Calculated properties

Ca2ScNbO6 [P4/mmm] by r2SCAN -> computed band gap 1.7 eV
C10H5ClF2As2OS [P-1] by PBE0-1/3 -> computed band gap 4.0 eV
Sc2InSe4Cl [C2/m] by HSE06 -> computed band gap 1.0 eV
tetragonal CaTiO3 [I4/mcm] by GW (G0W0@r2SCAN) -> computed band gap 4.0 eV [experiment: CaTiO3 (Pnma): band gap 3.51 eV (powder, 295 K, UV-vis)]
TiFe3In2 [P4/mmm] by r2SCAN-L (remark: doubtful) -> computed band gap 0.0 eV
ZrSe3 [P21/m], under biaxial strain of +3% in the (001) plane by HSE03 -> computed band gap 1.1 eV [experiment: unstrained ZrSe3 (ZrSe3 type, P21/m): optical gap 1.2 eV (optical absorption)]
La2Te2S [R-3m], under biaxial strain of -3% in the (0001) plane by HSE06+D3 -> computed band gap 1.4 eV
NaCN [Cc], 0.5 GPa by HSE06 -> computed band gap 6.6 eV